DFT results

According to DFT-HSE06, LiCaLaH₆ (P3) has a calculated band gap of 3.6 eV.
According to r2SCAN+rVV10, Au₃HfTe₄ (P4̄3m) has a ρ of 9.13 g/cm^3, an energy relative to competing phases of 63 meV/atom, a cohesive energy per atom of 3.86 eV per atom and a DOS at E_F of 0.44 per eV per atom.
According to r2SCAN+rVV10, cesium tetrafluorobromate (Immm) has an E_f of -1.8 eV per atom.
According to PBEsol+DMFT at 600 K with no U on the anions, MnSnF₄ (P1̄) (double counting: following, bands: pbesol, kelvin: 600) has a DMFT magnetic-ion character of the band-edge states (lesser of the two edge values, 0 if there is no gap or a broad band defines it) of 0.00 %.
According to r2SCAN+rVV10, CsTaTe₃ (P6₃/mmc) has an incompressibility of 22 GPa.
According to DFT-r2SCAN, sodium orthotellurate (P2₁/c) has a volume per atom of 13 Å^3/atom.
According to DFT-r2SCAN, the (02-21) surface of kagome Fe3Sn2 (R-3m) (remark: perhaps lowered by a distortion) has a surface formation energy of 1.1 J/m^2.
According to DFT-r2SCAN, high-pressure Ama2 lithium borohydride has an incompressibility of 18 GPa. When LiBH4 (Pnma) is measured, the bulk modulus is 14.5 GPa.
At the r2SCAN+rVV10 level, the (201̄) Tl₃PmS₃ surface (P2₁/m) shows a surface formation energy of 0.3 J/m^2.
According to DFT-r2SCAN, the (110) OsAl₂ surface (I4/mmm) has a surface formation energy of 2.2 J/m^2.
According to DFT-r2SCAN, the (023) FeAlTiO₅ surface (Cmc2₁) (remark: may be polar) has a surface formation energy of 1.0 J/m^2.
At the DFT-r2SCAN level, CsCl-type TaW shows a volume per atom of 17 Å^3/atom.
At the a photovoltaic cell's simulation (drift-diffusion, with HSE06's gap and AMSET on r2SCAN's bands) level, Tl₂HgSnTe₄ (I4̄2m) shows a η_cell under solar irradiation of 2.04 %, a FF under sunlight of 43 %, a short-circuit current per unit incident power under solar illumination of 366 mA/W and an open-circuit voltage (V_OC) in sunlight of 0.13 V.
According to the RPA on the volume (on r2SCAN's orbitals), CaYRh₄ (F4̄3m) has a RPA equilibrium volume of 17.73 Å^3/atom.
At the DFT-r2SCAN level, normal spinel cobalt gallate shows a ρ of 6.01 g/cm^3, an energy relative to competing phases of -9 meV/atom and a cohesive energy per atom of 4.95 eV per atom.
At the DFT-PBEsol level, the (101̄0) Ca₅Sb₃ surface (P6₃/mcm) shows a surface formation energy of 0.7 J/m^2.
At the DFT-r2SCAN level, AlHf₃N₂ (P6₃/mmc) shows an incompressibility of 193 GPa.
According to DFT-HSE06, Cd2ZnS3 (Cmc21) has a calculated E_g^dir of 2.50 eV.
At the DFT-r2SCAN level, the (100) Fe₃Pd₁₃ surface (Amm2) shows a surface formation energy of 1.8 J/m^2.
According to DFT-r2SCAN, V₃Mo₂B₆ (Cmmm) has a magnetization M of 0.0 μB/atom.
At the G0W0 from r2SCAN, before the exciton level, Mg₆GeO₈ (Fm3̄m) shows a calculated E_g (G0W0, no excitonic correction) of 7.61 eV.
At the DFT-r2SCAN level, the (201̄) Sc₂Ti₂O₇ surface (C2/m) shows a surface formation energy of 1.1 J/m^2.
At the diffusion Monte Carlo on cohesion (with LDA's fixed nodes) level, NaAlPH (P63mc) shows an atomisation energy per atom calculated with diffusion QMC of 3.18 eV per atom.
At the DFT-r2SCAN level, Fe3Cu (Pm-3m) shows an E_f of 0.1 eV per atom.
At the r2SCAN+U level, spinel cadmium ferrite shows a ρ of 5.75 g/cm^3 and an energy relative to competing phases of 15 meV/atom. In the lab, it shows a density of 5.76 g/cm³ (spinel, X-ray density).
At the DFT-r2SCAN level, Sc₂O₂Se (P6₃/mmc) shows an E_f of -3.2 eV per atom.
According to DFT-r2SCAN, NdCo₉Ga₄ (I4/mcm) has a volume per atom of 13 Å^3/atom.
According to DFT-r2SCAN, beta-magnesium molybdate has a calculated derivative of the energy gap with respect to ln V of 0.94 eV, a bandgap shift per unit pressure of -10.2 meV per GPa and a calculated volume deformation potential of the minimum direct band gap of 0.63 eV.
At the r2SCAN+U level, Li₂MnF₅ (C2/c) shows a ρ of 3.24 g/cm^3 and an energy relative to competing phases of -1 meV/atom.
At the the Wannier-Mott model (on r2SCAN's masses and permittivity) level, Hg2Cd2ZnSe5 (C2) (remark: by the Wannier-Mott model) shows a binding energy of the lowest-lying singlet exciton with one-shot GW energies of 0.0066 eV.
At the DFT-r2SCAN level, the (100) Y₁₂Ni₆Pb surface (Im3̄) shows a surface formation energy of 1.2 J/m^2.
At the r2SCAN+rVV10 level, the (112̄4) BaSiTeO₆ surface (P312) shows a surface formation energy of 1.1 J/m^2.